Simulation summary

PBE run on Hf2ZrSe3S2Te, 2D sheet finished: ionization potential = 5.17 eV
PBEsol run on ordered GaP0.5As0.5 in Cm, no. 8, neutral Cu at an interstitial site (Cu_i), biaxially strained by -0.75% in the (11-20) plane ({110} in cubic notation), cell of 36 atoms finished: largest shift of a host atom = 0.079 Å
LDA run on Pd2In3 in P-3m1, no. 164 (remark: doubtful: it includes the strain energy of another functional's geometry) finished: energy of formation = -0.48 eV per atom [measured: formation enthalpy -276.1 kJ/mol (powder, 320 K, tin solution calorimetry)]
PBEsol run on Co3Fe(1 1 1) surface in Pm-3m, no. 221, 8.0 Å thick layer (remark: doubtful) finished: net moment = 1.88 μB per atom